Simulation summary

| crystal | space group | case | functional | remark | result | experiment |
|---|---|---|---|---|---|---|
| Ba3 Cl1 Ga1 Te4 | I4/mcm | - | r2SCAN+rVV10 | - | E_form -1.77 eV/atom | - |
| Au1 K1 O1 | I4/mmm | - | r2SCAN | - | modulus of rigidity (G) 16 GPa; Young's modulus 41 GPa | - |
| Ga1 O6 Y3 | Cmc2₁ | - | r2SCAN | - | total magnetic moment per atom 0.00 Bohr magnetons per atom | - |
| Hf3 Rb2 Te7 (0001) surface | P6₃/m | - | r2SCAN+rVV10 | - | ionization potential 1.76 eV | - |
| inverse perovskite La₃InO (111) surface | - | - | r2SCAN+rVV10 | - | vacuum work function 3.26 eV | - |
| B3 Re4 V1 | I4/mcm | - | r2SCAN | - | incompressibility 368 GPa | - |
| K1 Rb1 Te4 Tl2 | I422 | - | r2SCAN+rVV10 | - | modulus of rigidity (G) 12 GPa; Young's modulus 30 GPa | - |
| Mg4 Se1 Te3 | I4̄2m | - | r2SCAN+rVV10 | - | modulus of rigidity (G) 14 GPa; Young's modulus 38 GPa | - |
| Al3 La2 Si3 (0001) surface | P3m1 | - | r2SCAN | - | surface formation energy 0.92 J m-2 | - |
| Ga2TeSe | R3m | - | r2SCAN+rVV10 | - | mean atomic volume 27.4 A^3/atom | - |
| S5 Te1 W3 | P6̄2m | - | r2SCAN+rVV10 | - | calculated band-gap energy 0.88 eV | - |
| MgIn2SeS3 | P41 | - | r2SCAN+rVV10 | - | incompressibility 73 GPa | - |
| Al1 Os1 Ru6 Ti6 (101̄1) surface | R3̄ | - | r2SCAN | - | vacuum work function 4.06 eV | - |
| CaNi5 | P6/mmm | - | r2SCAN | - | modulus of rigidity (G) 71 GPa; Young's modulus 183 GPa | - |
| CrVO4-type indium orthovanadate | - | - | r2SCANh | - | mean atomic volume 13.4 A^3/atom | volume = 13.53 Å³/atom (diffraction) |
| ZnFe7O12 | P-1 | - | r2SCAN+U | - | total magnetic moment per atom 0.20 Bohr magnetons per atom | - |
| MnRh2ZnSb | P4/nmm | (001) surface | RPBE | on (001), with the saddle 0.81 eV below the gas | DFT-RPBE O₂ dissociation barrier starting from the gas-phase molecule 0.00 eV | - |
| As1 Gd1 Ge39 S7 Se32 | P1 | - | r2SCAN | the magnetic order is undecided | total magnetic moment per atom 0.09 Bohr magnetons per atom | - |
| stannous sulfide | P2₁3 | - | r2SCAN+rVV10 | - | modulus of rigidity (G) 8 GPa; Young's modulus 22 GPa | SnS (Pnma): shear modulus = 14.5 GPa (ultrasonic pulse echo), Young's modulus = 39.6 GPa (ultrasonic pulse echo) |
| beta-magnesium molybdate (110) surface | - | - | r2SCAN+rVV10 | - | surface formation energy 0.45 J m-2 | - |
| Lu1 Ni8 Pd10 Sc1 Ti4 | P4/mmm | - | r2SCAN | - | total magnetic moment per atom 0.00 Bohr magnetons per atom | - |
| Cs1 Nb3 O6 | Cm | - | HSE06 | - | calculated band-gap energy 1.67 eV | - |
| As8 Sb6 Te21 | P31c | without spin polarization | r2SCAN+rVV10 | - | mean atomic volume 31.7 A^3/atom | - |
| Ag2 In1 Y3 | P3̄m1 | neutral vacancy on the In sublattice (VIn) | r2SCAN | - | ΔM_tot per vacancy 0.00 μB | - |
| Al1 Cd1 La3 S7 | P6₃ | - | r2SCAN+rVV10 | - | incompressibility 63 GPa | - |
| Ge1 Os2 Si1 (101̄) surface | P2₁ | - | r2SCAN | - | surface formation energy 2.04 J m-2 | - |
| Zr6NiSb2 | P-62m | (10-10) surface, no spin | r2SCAN | - | vacuum work function 3.90 eV | - |
| As9 In5 Pr12 (21̄1̄3) surface | P31m | - | r2SCAN | - | Ead (intact H₂, r2SCAN) -0.15 eV | - |
| Au2 Cd1 Tm1 | Fm3̄m | - | r2SCAN | - | E_form -0.74 eV/atom | - |
| Ba4Pt2Bi | I-42d | (211) surface | r2SCAN+rVV10 | - | surface formation energy 0.54 J m-2 | - |
| L21 Pd₂MnIn | - | - | r2SCAN | - | mean atomic volume 16.2 A^3/atom | - |
| Al2 Be1 Cu2 S6 Se4 Zn5 | C222 | As incorporated on the Se sublattice (AsSe) | the study of a defect (r2SCAN, along one configuration coordinate) | - | RT width of the acceptor PL band 0.30 eV; defect Huang-Rhys factor S 8.7 | - |